First-principles data

orthorhombic GdTiO3; PBE+U; magnetic moment 1.2 μB per atom; vs experiment: net moment = 1.2 μB/atom (by magnetometry, on a single crystal)
orthorhombic In2GaSb3 (Imm2), +3.6% uniaxial deformation along [100]; DFT-PBEsol; lowest optical phonon at the zone centre (negative if imaginary) 40.29 cm⁻¹
cubic Cs2MoNaF6 (Fm-3m), -2.4% equibiaxial strain in (111); PET-OMat-S (machine-learned potential) (remark: without LO-TO splitting); highest zone-center phonon 482 cm⁻¹
GeSi7 (P-43m); DFT-PBE; calculated band gap 0.4 eV
hexagonal NbWS2Se2 (P-6m2); DFT-PBE (remark: doubtful: it includes the strain energy of another functional's geometry); formation energy -0.8 eV per atom
zincblende aluminum nitride, at 3 gigapascals; GW (G0W0 from LDA); calculated smallest direct gap 6.012 eV; vs experiment: AlN (F-43m): smallest direct gap = 5.93 eV (film, spectroscopic ellipsometry)
RuFe2Pt (P4/mmm), -1.6% uniaxial strain along [110]; DFT-PBEsol; mean transverse strain 0.388 %
trigonal IrCoNiAl3 (P3m1); DFT (LDA); density of states within about 0.2 eV of the Fermi level 0.637 states/eV per atom; largest spin moment on one atom 0.000 μB